potassium tetraiodopalladate(II) [P4/mmm]
functional: HSE06 hybrid DFT
computed minimum direct band gap: 1.92 eV

rock-salt SrO [Fm-3m]
functional: evGW0 from PBE
evGW0 direct band gap: 5.88 eV
observed: smallest direct gap = 5.79 eV (NaCl type, single crystal, 2 K, direct gap at X point)

RbBe2CN3 [Amm2]
functional: r²SCAN+rVV10
average volume per atom: 14.2 Å³/atom

orthorhombic V2FeO4
functional: r²SCAN+U
computed minimum direct band gap: 1.15 eV

Ga5CoCe [P4/mmm]
functional: r2SCAN meta-GGA
bulk modulus B0: 93 GPa

Bi2RbF7 [Pmmn]
functional: HSE06 hybrid DFT
computed VBM–CBM gap: 5.88 eV

Pd3Cs2Se4 [Fmmm]
functional: DFT (PBE)
E_form: -0.76 eV atom⁻¹

Al2NaOF5 [P4/mmm]
functional: r2SCAN meta-GGA
net magnetic moment μ: 0.00 Bohr magnetons per atom

PbFeU6O16 [Fm-3m]
functional: r²SCAN+U+rVV10
remark: the magnetic order is undecided
largest site-resolved magnetic moment: 3.64 Bohr magnetons
spontaneous magnetization: 0.15 T
abs(P(EF)): 100 %
energy gain of the FM state over the most stable alternative spin configuration: -4 meV per magnetic atom

perovskite ScErO3
functional: DFT (PBE)
remark: 4f levels left out
computed VBM–CBM gap: 4.56 eV

ZrSnS3 [Pnma], start: r²SCAN
functional: GW (G₀W₀@r²SCAN)
computed VBM–CBM gap: 1.80 eV
observed: band gap = 1.16 eV (powder, optical measurement)

K2PdBr6 [Fm-3m]
functional: HSE06 hybrid DFT
computed VBM–CBM gap: 1.31 eV